Calculated properties

Q: What does PBEsol+D3(BJ) give for Ga2PAs (P-3m1) (on the lattice of Al2PAs)?
A: The density of states within about 0.4 eV of the Fermi level is 0.344 states/eV per atom.

Task: estimate the PET-OMAD-S (machine-learned potential) result for orthorhombic Hf2Ta3Al6 (Cmmm).
Answer: volume 17 Å³/atom

Task: estimate the HSE06 result for CsBrF6 (R-3m) (remark: doubtful).
Answer: hole mass (harmonic mean over directions) 6.485 m_e

Task: estimate the PET-OMat-S (machine-learned potential) result for hexagonal LuCoPb (P63/mmc).
Answer: formation energy -0.1 eV/atom

Q: What does r²SCAN give for Pb2MgSbBi (Cmc21)?
A: The calculated band gap is 0.1 eV.

Q: What does r²SCAN give for rhombohedral Zr2WTi2C5 (R3m) (R3m chemical order, 25% hetero-pairs)?
A: The density is 7.678 g/cm³ and the mean distance to the nearest neighbour is 2.219 Å.

Q: What does PET-OMat-S (machine-learned potential) give for orthorhombic Fe5CoPt6 (Immm)?
A: The volume is 14 Å³/atom.

Q: What does SevenNet-l3i5 (machine-learned potential) give for Sn4Cd2S3Te3 (P2/m)?
A: The volume is 28 Å³/atom.

Task: estimate the PBEsol result for tetragonal Nb5Te4 (I4/m).
Answer: volume 21 Å³/atom
In the lab, it shows a volume of 21.63 Å³/atom (diffraction).

Q: What does r2SCAN-L give for monoclinic In3Al2Sb3As2 (Cm) ((001) in-plane biaxial strain of +1%)?
A: The calculated smallest direct gap is 0.373 eV.

Task: estimate the LDA result for monoclinic CoPt2PdSi4 (Pm).
Answer: volume 14 Å³/atom

Task: estimate the PBEsol result for MgCd2Hg2S5 (C2/m).
Answer: formation energy -0.5 eV/atom